Calculated properties

DFT-r2SCAN gives NaAu9Zn3 in C2/m, #12 a volume of 17.7 Å³ per atom.
DFT-HSE06 gives Zn7Ni8CrO16 in C2/m, #12 a net magnetic moment of 0.00 μB per atom.
DFT-HSE06 predicts that a neutral oxygen monovacancy (V_O) in mullite-type Al5O6(BO3) (at the O-rich extreme) has a formation energy of 6.42 eV.
DFT-r2SCAN gives the (10-11) surface of LaMgNi2Ge2 in P-3m1 (no spin) a surface energy of 1.22 J/m².
When Ti3AlC (Pm-3m) is measured, the shear modulus is 83.4 GPa (powder) and the Young's modulus is 208.9 GPa (powder). DFT-r2SCAN gives perovskite Ti3AlC a shear modulus of 109 GPa and a Young's modulus of 267 GPa.
the study of a defect (r2SCAN, against HSE06's band edges, with one trapped carrier's self-interaction removed) predicts that aluminum at an interstitial site (Al_i) in Sc2O3 (scandium oxide) in R-3c, #167 has a defect's formation energy in mid-gap, under the growth that favours it of -1.20 eV and an interstitial's formation energy in mid-gap, from its element of -1.43 eV.
r2SCAN+U predicts that Cu15Mg8CoO32 in C2/m, #12 has a shear modulus of 29 GPa and a Young's modulus of 79 GPa.
DFT-HSE06 gives HgGa4P4Se in R3m, #160 a calculated least direct gap of 1.63 eV and a calculated band gap with spin-orbit coupling of 1.51 eV.
DFT-HSE06 predicts that AgNbO3 (silver niobate) in R3c, #161 has a formation energy of -1.94 eV per atom.
Experiment gives Cs2AgBiBr6 (Fm-3m) a band gap of 1.87 eV (cubic double perovskite, 300 K, optical absorption). optB86b-vdW predicts that Cs2AgBiBr6 (cesium silver bismuth bromide) in Fm-3m, #225 has a calculated band gap of 1.20 eV.
r2SCAN+rVV10 gives CuSb3 in R-3m a net magnetic moment of 0.00 μB per atom.
an optimally tuned hybrid (PBE-based) gives AgMg2InSe4 in Pmn2_1, #31 a tuned share of exact exchange at short range of 35.3 % and a spread of the Wannier function that it's tuned on of 2.48 Å².
r2SCAN+rVV10 predicts that the (001) face of Ag2HgGeSe4 in I-4, #82 (remark: may be polar) has a surface energy of 0.43 J/m².
DFT-r2SCAN predicts that the (001) face of MnPd3Cu4 in Pmm2, #25 has a surface energy of 1.71 J/m².
DFT-r2SCAN gives Na2AgF4 in P2_1/c, #14 a bulk modulus of 46 GPa.
DFT-r2SCAN gives the (20-1) face of PrZnAl in C2/m, #12 a surface energy of 0.95 J/m².
DFT-r2SCAN gives Ni2Se in Cmcm, #63 a bulk modulus of 35 GPa.
DFT-r2SCAN predicts that the (221) surface of HoIn in Pm-3m has a work function of 3.66 eV.
DFT-r2SCAN predicts that Sr2LuIrO6 in P21/c has a net magnetic moment of 0.20 μB per atom.
DFT-r2SCAN predicts that Ti2Nb3Mo4 in I4/mmm has a density of 8.52 g/cm³, an energy above competing phases of 48 meV/atom, a cohesive energy of 5.76 eV/atom and a states at Fermi level of 1.22 per eV per atom.
DFT-r2SCAN predicts that the (0001) face of K3BiAs6Se12 in P-3, #147 (remark: may be polar) has a surface energy of 0.19 J/m².
DFT-r2SCAN predicts that the (100) face of Ba3Te4O11 in P-1, #2 has a surface energy of 0.36 J/m².
r2SCAN+U, at the ground state's structure gives Ba4Ta2O9 in P63/m an estimated depth of Ce³⁺'s 5d level below the conduction band of 0.85 eV.
DFT-HSE06 gives BaLa2O4 in Fd-3m, #227 a calculated least direct gap of 4.87 eV.
DFT-r2SCAN gives the (310) face of spinel MnSc2Se4 (remark: on (310), O next to Sc, H to Se) an energy of H2O's fragments side by side in r2SCAN of -1.48 eV.
DFT-r2SCAN predicts that the (130) face of Sc4AsS2 in Cmcm, #63 (remark: on (130), next to Sc) has a barrier to splitting adsorbed H2 in r2SCAN of 0.00 eV, an energy of H2's fragments side by side in r2SCAN of -1.30 eV and a transition-state energy for splitting H2 in r2SCAN of -0.30 eV.
the study of a molecule's splitting in DFT (r2SCAN, on a path from the gas that only a learned potential relaxed) predicts that the (0001) face of ordered Sc4.5Al1.5N in P-3m1, #164 (remark: on (0001)) has a barrier to splitting gaseous H2 in r2SCAN of 0 eV.
r2SCAN+rVV10 gives Ce4Te3 in I-43d, #220 a net magnetic moment of 0.00 μB per atom.
DFT-r2SCAN predicts that SrAu3Zn2 in Cmcm has a shear modulus of 21 GPa and a Young's modulus of 58 GPa.
DFT-r2SCAN gives the (10-10) surface of hexagonal Li2O2 in P63/mmc an adsorption energy of whole CH4 in r2SCAN of -0.14 eV.
r2SCAN+rVV10 gives the (100) face of Sm4O4Se3 in Amm2, #38 (against: Si) (remark: a learned potential puts a cut that couldn't be used 0.13 J/m² lower; 4f levels left out) a semilocal ionisation energy of 5.00 eV and a semilocal electron affinity of 3.38 eV.
r2SCAN+rVV10 predicts that SrBi2O4 in C2/m, #12 has a volume of 17.8 Å³ per atom.